Calculated properties

Within AM05, trigonal Hg2MgS3 in #156 is found to have a volume of 24.8 Å³/atom.
monoclinic Al2AuPdTa2 in #12 was studied in WC, where its density of states within about 0.2 eV of the Fermi level equals 0.587 states/eV per atom.
monoclinic O8P2SrTa in #12 (+1% biaxial strain in the (001) plane) was studied in r2SCAN (remark: without LO-TO splitting), where its highest zone-center phonon frequency equals 1201 cm-1.
trigonal CdHgSe3Zn in #156 was studied in PET-MAD-S 1.6 (machine-learned potential), where its lowest optical phonon at the zone centre (negative if imaginary) equals 23.85 cm⁻¹, its mean lattice thermal conductivity at 300 K equals 0.948 W/(m K), its lattice thermal conductivity across the c axis at 300 K equals 1.164 W/(m K), its lattice thermal conductivity along the c axis at 300 K equals 0.516 W/(m K) and its mean lattice thermal conductivity at 300 K with a single isotope of each element equals 0.956 W/(m K).
rhombohedral AuBrO2Sr2 in #166 (on the lattice of Sr2AuO2Cl) was studied in LAK, where its computed band gap equals 2.92 eV.
Within HSE06, rhombohedral Nb5Ta2 in #166 is found to have a formation energy of 0.00 eV/atom.
rhombohedral In2Mg2O5 in #160 (+3% uniaxial strain along [0001]) was studied in PBEsol (remark: without LO-TO splitting), where its highest zone-center phonon frequency equals 682 cm-1.
AuYTe2 in R3m was studied in r2SCAN+rVV10, where its computed band gap equals 0.00 eV.
Within r2SCAN, CoAlGe in P4/nmm is found to have a lowest optical phonon at the zone centre (negative if imaginary) of 147.1 cm⁻¹.
ScAgCd2 in Fm-3m (on the lattice of ScAgZn2) was studied in SevenNet-l3i5 (machine-learned potential), where its lowest optical phonon at the zone centre (negative if imaginary) equals 144.2 cm⁻¹.
As measured, LuVO4 (I41/a) has a highest zone-centre phonon of 830 cm⁻¹ (Raman). Within r2SCAN, scheelite-type lutetium orthovanadate in #88 (remark: without LO-TO splitting) is found to have a highest zone-center phonon frequency of 843 cm-1.
Within PBEsol, tetragonal ordered K0.5Na0.5CdBi in #99 (on the lattice of KNaMg2Bi2) is found to have a density of states within about 0.2 eV of the Fermi level of 0.104 states/eV per atom.
SrRu2O6 in P-31m (-1.6% biaxial strain in the (10-10) plane) was studied in PET-MAD-S 1.6 (machine-learned potential), where its volume equals 13.4 Å³/atom.
Within PET-MAD-S 1.6 (machine-learned potential), CaInLiS3 in C2/m is found to have a shear modulus (Hill average) of 34.02 GPa, a Young's modulus (Hill average) of 86.12 GPa, a Poisson's ratio (Hill average) of 0.266, a longitudinal speed of sound in a polycrystal of 5.481 km/s, a transverse speed of sound in a polycrystal of 3.096 km/s and an elastic Debye temperature of 376.9 K.
Within r2SCAN+SOC, orthorhombic RhW in #51 (-1.2% biaxial strain in the (010) plane) is found to have a volume of 14.4 Å³/atom.
rhombohedral NiSi4Ti in #166 was studied in r2SCAN+rVV10, where its density of states within about 0.2 eV of the Fermi level equals 0.322 states/eV per atom.
tetragonal Ag4Ga2La in #139 was studied in r2SCAN+D3(BJ)-ATM+SOC, where its formation energy equals -0.20 eV/atom.
tetragonal ordered Zn2AsI0.5Br0.5 in #82 (-0.8% biaxial strain in the (100) plane) was studied in DD-r2SCANH, where its computed band gap equals 2.56 eV.
orthorhombic AsF6O2Pt in #65 was studied in PBEsol+SOC, where its net magnetic moment equals 0.08 μB/atom.
Within rev-vdW-DF2, Pb3As4 in P-43m is found to have a volume of 30.7 Å³/atom.
Within PET-OMat-S (machine-learned potential), tetragonal Cl4Rb3Tl in #139 (-3% biaxial strain in the (100) plane) is found to have an energy relative to the unstrained cell of 8.766 meV/atom and a mean in-plane stress, positive in tension of -1.400 GPa.
Within rev-vdW-DF2, orthorhombic Au2BaGaGe in #22 is found to have a density of states within about 0.4 eV of the Fermi level of 0.490 states/eV per atom.
monoclinic AgNi3Pd in #15 was studied in r2SCAN, where its density of states within about 0.2 eV of the Fermi level equals 0.795 states/eV per atom, its spin polarisation near the Fermi level equals -63.91 % and its largest spin moment on one atom equals 0.840 μB.
Within r2SCAN, monoclinic ordered Sc0.5In0.25Al0.25N in #10 (+1.2% uniaxial strain along [100]) is found to have a longest distance from In to its first shell of neighbours of 2.280 Å and a mean transverse strain of -0.275 %.
Within HSE06, K2CdSnBi2 in P3m1 is found to have a formation energy of -0.27 eV/atom.
Within HSE06, tetragonal B2NP in #122 (+1% uniaxial strain along [100]) is found to have a computed smallest direct gap of 3.254 eV.
Within HSE06, tetragonal Al2NiRh in #119 is found to have an elastic constant C44 of 57.76 GPa.
Within r2SCAN, monoclinic AuBi3Co in #11 is found to have a volume of 24.8 Å³/atom.
Within PET-OMat-S (machine-learned potential), hexagonal BSiTa2 in #194 (remark: without LO-TO splitting) is found to have a highest zone-center phonon frequency of 659 cm-1.
Within r2SCAN+rVV10, tetragonal ordered Mg0.2Zn0.8Te in #119 is found to have a hole mass (harmonic mean over directions) of 0.275 m_e.
monoclinic MoNV2 in #12 was studied in PET-OMat-S (machine-learned potential), where its volume equals 11.9 Å³/atom.
Within non-SCC DFTB (tight binding), beta-cristobalite silica in #122 (+4.5% shear strain between [110] and [001]) is found to have a lowest optical phonon at the zone centre (negative if imaginary) of 126.1 cm⁻¹.